Calculated properties

crystal	symmetry	system	experiment	theory	remark	result
Mo	Im3̄m	-	C44 110 GPa (bcc), Poisson's ratio 0.31 (polycrystal, arc-cast), longitudinal speed of sound 6250 m/s (298 K), transverse speed of sound 3.4 km/s (293 K), Debye temperature 380 K (bcc, mean value)	GGA-PBE	-	elastic constant C44 98.76 GPa; Poisson's ratio (Hill average) 0.304; longitudinal speed of sound in a polycrystal 6.415 km/s; transverse speed of sound in a polycrystal 3.403 km/s; elastic Debye temperature 451.0 K
rutile GeO₂	-	+1% isotropic strain within the (001) plane	unstrained GeO2 (rutile, P42/mnm): density 6.2777 g/cm³ (298 K, X-ray density); unstrained GeO2 (tetragonal, P42/mnm): a = 4.4, c = 2.9 Å	GGA-PBE	-	lattice constant a 4.531 Å; lattice constant c 2.891 Å; density 5.854 g/cm³; mean distance to the nearest neighbour 1.898 Å; shortest distance from Ge to its first shell of neighbours 1.898 Å; longest distance from Ge to its first shell of neighbours 1.973 Å
Pd₈Ge₃Si	Pmm2	8 GPa	-	r²SCAN	-	volume 14 Å³/atom
Ag4AsF	R-3m	at 2.5 GPa	-	PW91	-	density of states within about 0.2 eV of the Fermi level 0.177 states/eV per atom
hexagonal InN	-	+0.8% strain applied along the [0001] axis	-	WC	-	energy relative to the unstrained cell 0.462 meV/atom; uniaxial stress, positive in tension 1.187 GPa
silver mercury nitride AgHg₂N	P4/mmm	-	-	MS2	-	density of states at the Fermi level 0.386 states/eV per atom; mean Fermi velocity 6.285 10⁵ m/s
TaSbV₂O₁₀	P4	-	-	RPBE	-	mean electron effective mass 1.20 m_e
RuIn3	P42/mnm	-1.5% uniaxial strain along [001]	-	GGA-PBEsol	-	energy relative to the unstrained cell 1.235 meV/atom; uniaxial stress, positive in tension -1.147 GPa
gallium aluminum nitride Ga₅AlN₆	Cm	-	-	PET-OMAD-S (machine-learned potential)	without LO-TO splitting	highest zone-center phonon frequency 713 cm-1
terbium neodymium nickel carbide TbNdNi₂C₈	I4/mmm	-	-	GGA-PBE	-	volume 9 Å³/atom
w-BN	P6₃mc	-	BN (hexagonal (h-BN), P63/mmc): smallest direct gap 6.4 eV (film, 300 K, photocurrent spectroscopy)	GW (G₀W₀@PBE)	-	computed smallest direct gap 10.28 eV
Sr₂FeP₂O₈	C2/m	-	-	PBE+U	-	formation energy -3.0 eV/atom